Calculations on the point defect Y_Mo in molybdic anhydride-II in P21/m, no. 11 (substitution level 1/8) with r2SCAN+rVV10 yield a net spin moment of the cell of 3 μB and a largest spin moment on one atom of 1.554 μB.
With PET-OMat-S (machine-learned potential), we obtain for Zn4SeS3 in Cm a shear modulus (Hill average) of 31.33 GPa, a Young's modulus (Hill average) of 80.82 GPa, a Poisson's ratio (Hill average) of 0.290, a longitudinal speed of sound in a polycrystal of 4.959 km/s, a transverse speed of sound in a polycrystal of 2.697 km/s and an elastic Debye temperature of 324.4 K.
Calculations on Lu2ZrTiO7 in Imma, no. 74 with optB88-vdW yield an electron effective mass of 0.80 m_e.
With PBEsol, we obtain for Zn substituting for Ga (site 2 of 3) in Ca2Pd3AuGa4 in C222 (1 in 12) a lattice constant a of 6.083 Å, a lattice constant b of 6.126 Å, a lattice constant c of 10.13 Å, a mean distance from the doped site to its 4 nearest neighbours of 2.534 Å and a change in volume per atom of 0.060 %.
Calculations on germanium disulphide in P21/c, no. 14 with r2SCAN+D3(BJ) yield a density of 3.121 g/cm³, a mean distance to the nearest neighbour of 2.221 Å, a lattice constant a of 6.124 Å, a lattice constant b of 8.130 Å, a lattice constant c of 5.978 Å and a β of the conventional cell of 102.0 °. Experiment gives GeS2 (orthorhombic, Fdd2) a density of 2.94 g/cm³ (287 K).
Calculations on WRh5 in P-62m with optB86b-vdW yield a density of states within about 0.4 eV of the Fermi level of 1.046 states/eV per atom.
With HSE06, we obtain for the point defect Hf_Ti in TiSi2C3 in P3m1, no. 156 (substitution level 1/9) (remark: doubtful: it includes the strain energy of another functional's geometry) a substitution energy of 0.63 eV.
Calculations on NbRh in P2/m, no. 10 with r²SCAN yield a volume of 15.7 Å³/atom. In experiments on NbRh (P4/mmm), the volume is 15.38 Å³/atom (diffraction).
Calculations on ordered Zn0.5Hg0.5Se0.5Te0.5 in C2, no. 5 with vdW-DF3-opt1 (remark: doubtful: it includes the strain energy of another functional's geometry) yield an energy of mixing from Hg2SeTe and Zn2SeTe in the I-42m structure of 7.394 meV/atom.
Calculations on the neutral point defect H_i in Cd2HgS3 in P63mc, no. 186 (36-atom host supercell) with r²SCAN yield a calculated widest gap near the Fermi level of 0.673 eV and a calculated gap between filled and empty levels of 0.000 eV.
Calculations on beta-iron monoboride(001) surface (slab thickness = 7.9 Å) with PBEsol yield a magnetic moment of 0.81 μB/atom.
With rev-vdW-DF2, we obtain for Zn2Ga4Se5S3 in Pm a formation energy of -0.57 eV/atom.